DFT results

Crystal; Symmetry; Case; Theory; Result; lab value
Ba2TiSnO6; Pmm2; -; HSE06 hybrid DFT; calculated lowest direct band-gap energy E_dir 4.086 eV; -
ordered MoSe1.5Te0.5; P3m1; -0.75% strain applied along the [0001] axis; HSE06@PBE; calculated lowest direct band-gap energy E_dir 1.679 eV; MoSe1.5Te0.5 (alloy, P63/mmc): optical gap 1.42 eV (1 layer, photoluminescence peak)
ilmenite-type MgGeO3; R-3; -; HSEsol; calculated band gap 5.76 eV; MgGeO3 (Pbca): optical gap 5.68 eV (polycrystal, 295 K, diffuse reflectance)
Li2GeTeO6; R3; (0001) biaxial strain, ε = +2%; PBE+D3(BJ); hole conductivity effective mass (directional harmonic mean) 2.399 m_0; -